DFT results

formula & space group & case & experimental value & functional & remark & ω$_{max}$(Γ) [cm⁻¹] \\
\hline
GeSe$_2$O$_6$ & P2$_1$/c & - & - & PBEsol & without LO-TO splitting & 812 \\
Sn2TiS2Se4 & P-3m1 & - & - & r2SCAN+D3(BJ) & without LO-TO splitting & 311 \\
Ga$_2$Al$_3$P$_2$Sb$_3$ & R3m & - & - & PET-OMAD-S (machine-learned potential) & without LO-TO splitting & 365 \\
zinc-blende CdS & F-43m & -2% uniaxial strain along [001] & CdS (F-43m): highest zone-centre phonon = 246 cm⁻¹ (film, 4.1 nm, 100 K, in situ resonant Raman) & PBEsol & without LO-TO splitting & 236 \\
ZrTiS6 & Pm & +3.6% shear strain between [010] and [001] & - & r2SCAN+D3(BJ) & without LO-TO splitting & 576 \\
BeCd4SSe4 & Imm2 & - & - & r2SCAN & without LO-TO splitting & 467 \\
D03 Fe$_3$Al & - & ε$_{biax}$ = +2% in the (001) plane, all other strains zero & - & r2SCAN & without LO-TO splitting & 342 \\
HfTi$_3$CN$_2$ & Imm2 & - & - & MACE-MPA-0 (machine-learned potential) & without LO-TO splitting & 612 \\
TiRu2 & Fd-3m & - & - & r2SCAN & doubtful; without LO-TO splitting & 319 \\
zirconium titanium vanadium oxide Zr$_2$Ti$_3$VO$_2$ & Imm2 & -2.4% uniaxial strain parallel to [010] & - & PET-MAD-S 1.6 (machine-learned potential) & without LO-TO splitting & 533 \\
MgCdInBi intermetallic & Pmmm & - & - & HSE06 & without LO-TO splitting & 170 \\
Ag$_2$Ni$_3$Sn$_2$ intermetallic & R$\bar{3}$m & - & - & PBEsol & without LO-TO splitting & 245 \\